HfZrTi2Se8 (space group Pmm2) was studied in MACE-MPA-0+D3(BJ) (machine-learned potential), where its formation energy equals -1.1 eV per atom.
ZrNbCN (space group P4/mmm) was studied in DFT-PBEsol, where its formation energy equals -1.2 eV per atom.
Within DFT-r2SCAN, HfTaSnO6 (hafnium tantalum tin oxide) (space group Imm2) is found to have a formation energy of -2.7 eV per atom.
ordered MoS0.75Se1.25 (space group Cm) was studied in PBE+D3(BJ), where its formation energy equals -0.8 eV per atom.
Tl4Ga4SSe7 (space group P3m1) was studied in PBE+D3(BJ), where its formation energy equals -0.3 eV per atom.
SbVO4 (space group Cmmm) was studied in revPBE (remark: doubtful: it includes the strain energy of another functional's geometry), where its formation energy equals -1.5 eV per atom.
ordered Ge0.125Si0.875 (space group P-43m) was studied in optB88-vdW, where its formation energy equals 0.0 eV per atom.
Ba2SnTiO6 (space group Amm2) was studied in DFT-PBE, where its formation energy equals -2.6 eV per atom.
NaScF4 (space group R-3m) was studied in DFT (LDA), where its formation energy equals -3.8 eV per atom.
In the lab, GeO2 (P42/mnm) shows a formation enthalpy of -580.1 kJ/mol (298.15 K). rutile germanium(IV) oxide (relaxed from the rutile structure) was studied in PBE+D3(BJ) (remark: doubtful: it includes the strain energy of another functional's geometry), where its formation energy equals -1.7 eV per atom.
Within DFT-PBE, the Sr-Al-Ga compound SrAl2Ga2 (space group P-3m1) is found to have a formation energy of -0.2 eV per atom.
Within DFT-PBE, HfMo2Cr (space group P2/m) (remark: doubtful: it includes the strain energy of another functional's geometry) is found to have a formation energy of 0.2 eV per atom.
Tl2CsScF6 (thallium cesium scandium fluoride) (space group I4/m) was studied in DFT (LDA) (remark: doubtful: it includes the strain energy of another functional's geometry), where its formation energy equals -2.9 eV per atom.
Li2AgCd (space group F-43m) was studied in DFT-r2SCAN, where its formation energy equals -0.2 eV per atom.
Al2O2Se (space group I4/mmm) was studied in DFT-PBEsol (remark: doubtful: it includes the strain energy of another functional's geometry), where its formation energy equals -1.9 eV per atom.
Measurements on Ag2Y (I4/mmm) find a formation enthalpy of -79.8 kJ/mol (high-temperature direct synthesis calorimetry). Ag2Y (space group Fd-3m) was studied in DFT (LDA), where its formation energy equals -0.2 eV per atom.